Crystal & Symmetry & System & Theory & Remark & Result & experiment \\
\hline
SrTlVO4 & P212121 & - & PBE+U & - & total magnetic moment per atom 0.0 μB per atom & - \\
AlB$_{2}$N$_{3}$ & #12 & - & rVV10 & - & calculated lowest direct band-gap energy E$_{dir}$ 2.766 eV & - \\
B1 sodium bromide & - & - & GLLB-SC & - & orientationally averaged effective hole mass (harmonic average) 1.210 m0 & - \\
LiMoP$_{2}$O$_{8}$ & #14 & uniaxial strain ∥ [100]: -4.5%, transverse dimensions constant & LDA & - & total magnetic moment per atom 0.1 μB per atom & - \\
HfMoN2 & P-6m2 & - & PBEsol & - & cell volume per atom 11 Å3/atom & - \\
AgCoOS & R3m & - & PBE & - & cell volume per atom 13 Å3/atom & - \\
WMoS3Se & P3m1 & -2.25% biaxial strain in the (0001) plane, other dimensions held & GW (G0W0 from PBE) & doubtful & calculated VBM–CBM gap 1.2 eV & - \\
zinc-blende CdSe & F-43m & - & WC & - & calculated lowest direct band-gap energy E$_{dir}$ 0.452 eV & band gap 1.7 eV (sphalerite, 300 K, direct) \\
CoRuGeSi & Pmm2 & on the lattice of CoNiGeSi & PBEsol & - & mean density of states in a window of roughly ±0.2 eV centred on E$_{F}$ 0.763 states/eV per atom; average electron speed at the Fermi level 2.492 10⁵ m/s; spin polarization ratio near the Fermi energy -7.86 %; largest atomic spin magnetic moment 0.575 μB & - \\
HgZnTe2 & R3m & -1% biaxial strain in the (11-20) plane & PBEsol & - & E(ε) − E(0) 1.577 meV/atom; ⟨σ$_{∥}$⟩ (tension positive) -0.784 GPa & - \\
K$_{2}$PdCl$_{6}$ (potassium hexachloropalladate(IV)) & #225 & - & PBE & - & birefringence n$_{∥}$ − n$_{⊥}$ relative to the optic axis 0.000 & - \\
Al$_{3}$GaSb$_{2}$As$_{2}$ & #42 & - & PBE & - & minimum optical phonon frequency ω$_{min}$ at the Γ point (imaginary modes negative) 71.97 1/cm & - \\
ScSbSeTe$_{2}$ & - & isolated sheet & HSE06 & - & calculated VBM–CBM gap 1.3 eV & - \\
A-lanthanum oxide & - & - & r2SCAN & doubtful & orientationally averaged effective hole mass (harmonic average) 1.554 m0 & - \\
Co$_{3}$In$_{2}$Bi$_{2}$ & #12 & - & TPSS & - & total magnetic moment per atom 0.5 μB per atom & - \\
cubic lead zirconate & #221 & - & PBEsol & - & cell volume per atom 14 Å3/atom & PbZrO3 (Pbam): volume 14.25 Å³/atom (300 K, diffraction) \\